compound & symmetry & case & theory & remark & result & experimental value \\
\hline
Ga$_{5}$P$_{4}$Sb & Imm2, no. 44 & - & PET-MAD-S 1.6 (machine-learned potential) & - & lowest optical phonon frequency at Γ (imaginary shown as negative) 63.19 1/cm; direction-averaged lattice contribution to the thermal conductivity at room temperature 28.76 W/mK; direction-averaged lattice contribution to the thermal conductivity at room temperature with every element isotopically pure 29.98 W/mK & - \\
AlGa$_{3}$N$_{2}$P$_{2}$ & Pmm2, no. 25 & - & M06-SX & - & calculated E$_{gap}$ 0.51 eV & - \\
Bi$_{2}$BrI$_{3}$P$_{2}$Te$_{4}$ & Cm, no. 8 & - & HSE06+D3(BJ) & - & bulk elastic modulus 25 GPa & - \\
Sr$_{2}$CaAu intermetallic & Amm2, no. 38 & - & r2SCAN meta-GGA & - & density ρ 4.271 g cm⁻³; mean nearest-neighbor separation 3.155 Å; unit-cell edge length a 4.148 Å; b lattice parameter 4.775 Å; lattice parameter c 16.19 Å; mean distance between the calcium site and the 2 closest atoms 3.078 Å & - \\
trigonal ordered TiS0.5Se0.5Te & #156 & - & r2SCAN+D3(BJ) & - & cell volume per atom 23.9 Å³/atom & - \\
TiTaCo$_{2}$Si$_{2}$ (titanium tantalum cobalt silicide) & Amm2, no. 38 & - & HSE06 hybrid DFT & - & cell volume per atom 12.9 Å³/atom & - \\
CsScS$_{2}$ (cesium scandium sulfide) & R-3m, no. 166 & - & TASK & - & calculated E$_{gap}$ 2.78 eV & - \\
AcCuOTe & P4/nmm, no. 129 & +1% equibiaxial strain in (001) & DFT (PBEsol) & doubtful & ε$_{s}$ 18.7 & - \\
YAuS$_{2}$ (yttrium gold sulfide) & R-3m, no. 166 & - & GW (G0W0 from HSE06) & - & calculated smallest direct gap 4.089 eV & - \\
TiCoSi (titanium cobalt silicide) & P4/nmm, no. 129 & - & DFT-LDA & - & electronic DOS in a window of about ±0.4 eV centered on the Fermi energy 0.741 states/eV per atom & - \\
SiGe3O8 & P-4 & - & HSE06 hybrid DFT & doubtful: it includes the strain energy of another functional's geometry & SiO$_{2}$–GeO$_{2}$ mixing energy (I-42d endmembers as reference) 7.788 meV/atom & - \\
MgCdBe4Te6 & P3m1 & - & DFT (PBEsol) & - & electron effective mass 0.39 mₑ & - \\
ScNaTe2 & R3m & on the lattice of ScAgTe2 & GW (G0W0 from r2SCAN) & - & calculated E$_{gap}$ 2.34 eV & unstrained ScNaTe2 (R-3m): band gap 1.2 eV (powder, optical absorption) \\
AgInI4 & I-4 & at 3 GPa & r2SCAN+D3(BJ)-ATM & - & ε$_{s}$ 6.8 & - \\
CaIrSn & P4/nmm & - & HSE06 hybrid DFT & without LO-TO splitting & highest optical phonon frequency at Γ 208 1/cm & - \\
SrCaTe6 & P-4 & - & DFT (PBEsol) & doubtful & ε$_{s}$ 52.7 & - \\
B2 RuAl & Pm-3m & - & PET-MAD-S 1.6 (machine-learned potential) & without LO-TO splitting & highest optical phonon frequency at Γ 320 1/cm & - \\
Br$_{4}$Cl$_{2}$CsHfLi & C2, no. 5 & - & r2SCAN meta-GGA & - & cell volume per atom 35.8 Å³/atom & - \\
TlAgTe (thallium silver telluride) & P-6m2, no. 187 & - & DFT (PBEsol) & - & arithmetic mean of the Voigt and Reuss shear moduli 12.87 GPa; VRH-averaged elastic modulus E 34.58 GPa; elastic constant C$_{11}$ 82.67 GPa; elastic constant C$_{12}$ 58.97 GPa; elastic constant C$_{13}$ 18.09 GPa; elastic constant C$_{33}$ 33.83 GPa & - \\
Hg$_{4}$MgSTe$_{4}$ & I-4m2, no. 119 & +0.75% equibiaxial strain in (001) & r2SCAN meta-GGA & - & unit-cell edge length a 4.602 Å; lattice parameter c 31.38 Å; density ρ 6.840 g cm⁻³; mean nearest-neighbor separation 2.762 Å; shortest bond length from Te to its first coordination sphere 2.794 Å; maximum distance from Te to its first-shell neighbors 2.847 Å & - \\
Cd$_{2}$STe$_{2}$Zn & P3m1, no. 156 & - & N12 & without LO-TO splitting & highest optical phonon frequency at Γ 274 1/cm & - \\
Ag$_{3}$C$_{6}$CoP$_{6}$ & P-31m, no. 162 & - & r2SCAN meta-GGA & - & electron effective mass 1.94 mₑ & - \\
Hg$_{5}$S$_{2}$Te$_{3}$ & R3m, no. 160 & - & Stillinger-Weber (force field) & - & elastic constant C$_{44}$ 15.28 GPa; Poisson's ratio from the Hill-averaged bulk and shear moduli 0.353; longitudinal sound velocity v$_{l}$ (polycrystalline) 2.968 km s⁻¹; polycrystalline shear wave velocity 1.414 km s⁻¹; Debye temperature derived from elastic moduli 152.6 K & - \\
MgAu3In2 & P-3m1 & - & MACE-MPA-0 (machine-learned potential) & - & elastic constant C$_{44}$ 6.79 GPa; Poisson's ratio from the Hill-averaged bulk and shear moduli 0.433; longitudinal sound velocity v$_{l}$ (polycrystalline) 2.531 km s⁻¹; polycrystalline shear wave velocity 0.869 km s⁻¹; Debye temperature derived from elastic moduli 108.3 K & - \\